DFT results

compound, space group, case, theory, remark, result, measured
MnBaSb2, "I4/mmm, no. 139", -, PBE, not the ground state, DOS within ~0.2 eV of E_F 0.816 states/eV per atom; spin polarization near the Fermi level -17.12 %; largest atomic spin magnetic moment 3.761 μ_B, "ordered moment 3.95 μB (for Mn, at 4 K, by neutron diffraction, on a single crystal)"
CdGeO2, "P4mm, no. 99", P = 1 GPa, rev-vdW-DF2, doubtful: it relaxed to a cell whose proportions differ from the given one's by over 8%, mean atomic volume 13.9 Å³ per atom, -
ScB7N8, "Cm, no. 8", -, PBE+D3(BJ), doubtful, harmonic mean of the directional hole effective masses 1.638 m₀, -
SnCa, "Cmcm, no. 63", uniaxial strain ε = -2% along [001], WC, doubtful, mean Fermi velocity ⟨v_F⟩ 4.210 10⁵ m/s, -
Cr2CaSr2O6, "I4/mmm, no. 139", -, PBE+U, -, formation energy -2.79 eV/atom, -
GeSi9, "R3m, no. 160", "-2.25% (0001) biaxial strain, out-of-plane dimension fixed", Tersoff (force field), -, ΔE vs. the undeformed cell 15.93 meV per atom; mean in-plane stress (negative in compression) -5.854 GPa, -
HfSrSe3, "Pm-3m, no. 221", -, MACE-MPA-0 (machine-learned potential), -, formation energy -1.45 eV/atom, -
Zn2Cd4S5Te, "P3m1, no. 156", P = 2 GPa, Stillinger-Weber (force field), without LO-TO splitting, maximum zone-center phonon frequency (no LO-TO splitting) 455 cm^-1, -
TiSnO2, "P-6, no. 174", -, SevenNet-l3i5 (machine-learned potential), -, lowest optical phonon frequency at Γ (imaginary shown as negative) -83.21 cm^-1, -
NiCoTe2, "P-3m1, no. 164", uniaxial strain ε = -2% along [0001], PBE, without LO-TO splitting, maximum zone-center phonon frequency (no LO-TO splitting) 228 cm^-1, -
In5Al3N8, P3m1, "+1.6% biaxial strain in the (0001) plane, other dimensions held", PBE, -, harmonic mean of the directional hole effective masses 0.247 m₀; ΔE vs. the undeformed cell 6.538 meV per atom; mean in-plane stress (negative in compression) 4.910 GPa, -
PbAgCoFe, "F-43m, no. 216", P = 3 GPa, PBE, -, mean Fermi velocity ⟨v_F⟩ 3.209 10⁵ m/s; largest atomic spin magnetic moment 2.905 μ_B, -